Computed values

orthorhombic yttrium indium oxide / r²SCAN / computed band gap: 3.43 eV [experiment: YInO3 (P63cm): band gap = 3.8 eV (powder, diffuse reflectance edge)]
hexagonal MgTa2N3 in P63/mcm / r²SCAN / net moment: 0.00 μB per atom
LiFe2Rh3O8 in R3m, (01-15) surface / r²SCAN+U (remark: may be polar) / surface energy: 1.40 J/m²
tetragonal Y2BC2 in I4/mmm / r²SCAN / net moment: 0.00 μB per atom